First-principles data

We ran r²SCAN on cubic Co2MnSn [Fm-3m, No. 225] and found that its atomic volume is 13.2 Å^3/atom. Measurements on Co2MnSn (Fm-3m) find a volume of 13.57 Å³/atom (diffraction).
When triclinic RbHg2O2 [P-1, No. 2] is calculated with r²SCAN, the ΔEf is -0.70 eV atom⁻¹.